Simulation summary

formula, symmetry, experimental value, theory, pressure derivative of the highest mode frequency [cm-1/GPa], Grüneisen parameter of the highest-frequency mode, "lowest mode Grüneisen parameter γi, excluding modes below 50 cm-1", bulk modulus [GPa]
telluronevskite (Bi3TeSe2), P-3m1, -, r²SCAN+rVV10, 2.9, 0.50, 0.0, 30
rock-salt AgBr, -, bulk modulus 43.81 GPa (195 K), r²SCAN, 7.4, 4.10, 4.1, 45
YCo2Ge2, I4/mmm, -, r²SCAN, 4.0, 1.66, 1.4, 122
ordered Ga1.75Al0.25O3, P-1, -, r²SCAN, 4.8, 1.14, -0.8, 184
1T-TaS2, P-3m1, -, r²SCAN+rVV10, 5.0, 0.49, 0.27, 38
CuIn2PS2, I-4m2, -, r²SCAN, 5.5, 1.18, -1.5, 71
Sr3Ir4Sn4, I-43m, -, r²SCAN, 5.7, 2.50, -0.4, 103
CuMgP4O12, C2/c, -, r²SCAN, 4.5, 0.23, -0.1, 67
ZrNi4Zn, F-43m, -, r²SCAN, 4.2, 2.03, 0.6, 187
Ce2N2Se, P-3m1, -, r²SCAN, 1.2, 0.28, 0.28, 113
La2NTeF, I-4m2, -, r²SCAN, 4.3, 0.67, 0.67, 67
ordered BaZr0.5Ti0.5O3, Fm-3m, -, r²SCAN, 7.0, 1.55, -0.6, 172
ordered Mg0.25Cd0.25Zn0.5Se, I-42m, -, r²SCAN+rVV10, 9.3, 1.77, -1.9, 59
TiSb2, I4/mcm, "bulk modulus 91 GPa (CuAl2-type, resonant ultrasound spectroscopy)", r²SCAN, 6.5, 2.21, 1.23, 93
CaCr2O4, Pmmn, "CaCr2O4 (Pnma): bulk modulus 183 GPa (295 K, synchrotron X-ray diffraction to 16.2 GPa)", r²SCAN+U, 4.9, 1.02, -0.02, 142
Sc3Te2S2, C2/m, -, r²SCAN, 6.8, 1.37, 0.5, 60